DFT results

Crystal; Space group; Case; Functional; Remark; Result; expt.
Sr5Zn2; C2/c; (100) face, 9.1 Å thick layer; DFT-PBEsol; -; work function 2.5 eV; -
GaBAs2; P3m1; (11-20) surface, 11.0 Å film; hybrid DFT (HSE06); -; theoretical band gap 0.9 eV; -
ZnAs2; P43212; (100) face, 8.0 Å thick layer; DFT-PBEsol; doubtful: the gap is so narrow that the bands may be crossed or inverted; theoretical smallest direct gap 0.491 eV; bulk ZnAs2 (monoclinic, P21/c): band gap = 1.05 eV (exciton optical spectroscopy)
Ni3GeSi; P-6m2; -; DFT-PBEsol; -; bulk modulus 190 GPa; -
HgAsP; P3m1; -; DFT-PBEsol; -; lowest optical phonon at the zone centre (negative if imaginary) 14.04 cm⁻¹; -
TaMnGa2; P4/mmm; -; PBEsol+DMFT; -; "largest lasting moment of a d shell in the paramagnet 3.092 μB; largest instantaneous moment of a d shell 3.336 μB"; -
Ag7Te3Se; Cm; -; DFT (r2SCAN); -; density of states within about 0.4 eV of the Fermi level 0.374 states/eV per atom; -
Ta2WMn; -; slab cut parallel to the (100) plane, roughly 9 Å in thickness, a {110} face of the cubic parent, outermost manganese substituted with iron; DFT-PBEsol; -; density of states within about 0.2 eV of the Fermi level 0.839 states/eV per atom; -